With r2SCAN+rVV10, we obtain for rock salt NiO a shear modulus of 103 GPa and a Young's modulus of 267 GPa. Experimentally, NiO (Fm-3m) has a shear modulus of 84 GPa (298 K, fully dense) and a Young's modulus of 231.9 GPa (single crystal, 298 K). Calculations on PdCrF6 (P-1) with r2SCAN+U yield a shear modulus of 33 GPa and a Young's modulus of 81 GPa. Calculations on Sr2Co2Ge2N (C2/m) with r2SCAN meta-GGA yield a shear modulus of 39 GPa and a Young's modulus of 96 GPa. With r2SCAN+rVV10, we obtain for BiScO4 (I4_1md) a shear modulus of 75 GPa and a Young's modulus of 196 GPa. With r2SCAN meta-GGA, we obtain for MnFeAs (P-62m) a shear modulus of 48 GPa and a Young's modulus of 120 GPa. Calculations on Hf2Au (I4/mmm) with r2SCAN meta-GGA yield a shear modulus of 65 GPa and a Young's modulus of 170 GPa. Calculations on Ba4SI3 (P2/c) with r2SCAN+rVV10 yield a shear modulus of 14 GPa and a Young's modulus of 37 GPa. With r2SCAN+rVV10, we obtain for CuMg2InSe4 (I-42m) a shear modulus of 19 GPa and a Young's modulus of 51 GPa. With r2SCAN+rVV10, we obtain for Rb2CdGeTe4 (I-42m) a shear modulus of 12 GPa and a Young's modulus of 29 GPa. With r2SCAN meta-GGA, we obtain for MnCo4Ga5 (P4/mmm) a shear modulus of 75 GPa and a Young's modulus of 194 GPa. Calculations on Ba3Ti3O8 (C2/m) with r2SCAN meta-GGA yield a shear modulus of 89 GPa and a Young's modulus of 222 GPa. Calculations on LaIrIn2 (Cmcm) with DFT (PBEsol) yield a shear modulus of 30 GPa and a Young's modulus of 81 GPa. Calculations on beta-SrCN2 (R-3m) with r2SCAN meta-GGA yield a shear modulus of 13 GPa and a Young's modulus of 36 GPa. With r2SCAN meta-GGA, we obtain for Zr2PtSi2 (Immm) a shear modulus of 104 GPa and a Young's modulus of 260 GPa. With r2SCAN meta-GGA, we obtain for Mg2Ir6B (Fm-3m) a shear modulus of 109 GPa and a Young's modulus of 286 GPa. Calculations on Y2Ge (P-62m) with r2SCAN meta-GGA yield a shear modulus of 44 GPa and a Young's modulus of 108 GPa. Calculations on Cu2MgSiTeSe3 (Cm) with r2SCAN meta-GGA yield a shear modulus of 25 GPa and a Young's modulus of 66 GPa. Calculations on Ca2Ru2Al (Immm) with r2SCAN meta-GGA yield a shear modulus of 38 GPa and a Young's modulus of 99 GPa. With r2SCAN meta-GGA, we obtain for KPd2Pb (P6_3/mmc) a shear modulus of 14 GPa and a Young's modulus of 37 GPa. With r2SCAN+rVV10, we obtain for Nb3Cu2 (I4/mmm) a shear modulus of 61 GPa and a Young's modulus of 165 GPa. Calculations on SmCuAl (P-62m) with r2SCAN meta-GGA yield a shear modulus of 38 GPa and a Young's modulus of 99 GPa. With r2SCAN meta-GGA, we obtain for MgHg2ZnSe4 (I-4) a shear modulus of 18 GPa and a Young's modulus of 48 GPa. Calculations on Zr4Se (P2/c) with r2SCAN meta-GGA yield a shear modulus of 42 GPa and a Young's modulus of 109 GPa. Calculations on Na2ZnSiTe4 (I-42m) with r2SCAN meta-GGA yield a shear modulus of 8 GPa and a Young's modulus of 22 GPa.